First-principles data

| formula | symmetry | system | functional | result | measured |
|---|---|---|---|---|---|
| TiTa3O8 | P2/m | - | r2SCAN | magnetic moment per atom 0.08 μB per atom | - |
| Mg4SSe2Te | P3m1 | - | PET-OMAD-S (machine-learned potential) | arithmetic mean of the Voigt and Reuss shear moduli 11.35 GPa; modulus of elasticity (Hill average) 31.40 GPa; elastic stiffness coefficient c11 64.54 GPa; elastic stiffness coefficient c12 40.26 GPa; elastic stiffness coefficient c13 32.22 GPa; elastic stiffness coefficient c33 65.73 GPa | - |
| Heusler Cu2NiSn | - | - | PBEsol | cell length a 5.973 angstrom; ρ_calc 9.489 g cm⁻³; average nearest-neighbor distance 2.587 angstrom | a = 5.964 Å (diffraction) |
| Cd4HgTe5 | Imm2 | - | r2SCAN | calculated energy gap 0.77 eV | Cd4HgTe5 (alloy, F-43m): band gap = 1.05 eV (300 K, optical transmission) |
| VMoSe2Te2 | P3m1 | keeping the WMoSe2Te2 lattice | rev-vdW-DF2 | magnetic moment per atom 0.14 μB per atom | - |
| NbMo3As4 | Pm | (001) plane strained biaxially by +1% | PBEsol | electronic density of states near the Fermi level (within about 0.2 eV) 0.570 states/eV per atom; E(ε) − E(0) 1.980 meV per atom; mean in-plane stress (negative in compression) 2.011 GPa | - |
| half-Heusler titanium cobalt antimonide | - | (111) plane strained biaxially by -1% | PET-OMAD-S (machine-learned potential) | E(ε) − E(0) 2.505 meV per atom; mean in-plane stress (negative in compression) -2.504 GPa | - |
| GePbCSn | Pmm2 | - | optB88-vdW | mean atomic volume 25.1 A^3/atom | - |
| In4SbAs3 | P3m1 | (0001) plane strained biaxially by -1.6% | SevenNet-l3i5 (machine-learned potential) | mean atomic volume 30.7 A^3/atom | - |
| TaNbBi2 | Cm | - | r2SCAN+SOC | mean atomic volume 22.9 A^3/atom | - |
| ZrNbMo2N4 | P2/m | (001) plane strained biaxially by +0.75% | PBEsol | mean atomic volume 10.6 A^3/atom | - |
| HfZr3O8 | R-3m | - | PBEsol | electron effective mass m* 0.82 m0 | - |